We ran GGA-PBEsol on Cu6Si (P4/mmm, tetragonal) and found that its formation energy from the elements is 0.0 eV/atom. When SnCu2Pd2 (C2/m, monoclinic) (+1% biaxial strain in the (001) plane) is calculated with r2SCAN meta-GGA, the average volume per atom is 15 Å3/atom. When Al2SbBi (R-3m, rhombohedral) is calculated with PET-OMat-S (machine-learned potential), the G_H is 16.53 GPa, the modulus of elasticity (Hill average) is 45.13 GPa, the elastic constant C11 is 79.25 GPa, the elastic constant C12 is 38.07 GPa, the elastic constant C13 is 49.79 GPa and the elastic constant C33 is 68.09 GPa. We ran PBE0 on Zn4P6N12S (I-43m, cubic) (-4.5% uniaxial strain along [111]) and found that its calculated lowest direct band-gap energy E_dir is 6.598 eV. We ran OFR2 on Cd4Zn3S6Se (R3m) and found that its calculated band gap is 0.8 eV. We ran MS-PBEl on HfO2 (Pbcn) (-0.75% uniaxial strain along [001]) and found that its energy relative to the unstrained structure is 0.559 meV atom⁻¹ and its uniaxial stress (tension positive) is -1.700 GPa. We ran r2SCAN meta-GGA on Bi2TeO6 (Aea2) (+1.5% biaxial strain in the (001) plane, other dimensions held) and found that its effective mass of electrons is 0.48 m₀. When AgNb (P4/mmm, tetragonal) is calculated with r2SCAN meta-GGA, the density of states within about 0.2 eV of the Fermi energy is 0.894 states/eV per atom and the average Fermi velocity is 5.515 10⁵ m/s. When Bi4TiZrRb4 (I222, orthorhombic) is calculated with PBEsol+DMFT, the calculated band gap is 0.0 eV. We ran GFN1-xTB (tight binding) on hexagonal close-packed Ti (+1% biaxial strain in the (11-20) plane) and found that its average volume per atom is 18 Å3/atom. In experiments on unstrained Ti (P63/mmc), the volume is 17.64 Å³/atom (diffraction). When epsilon-TiO (+0.75% biaxial strain in the (0001) plane) is calculated with PBEsol+DMFT, the maximum dynamically screened moment of a d shell in the paramagnetic state is 0.026 μB, the maximum equal-time d-shell moment is 1.476 μB and the quasiparticle mass enhancement is 1.220. We ran GGA-PBEsol on FeBeSi (I4mm, tetragonal) (remark: doubtful) and found that its static dielectric constant is 42.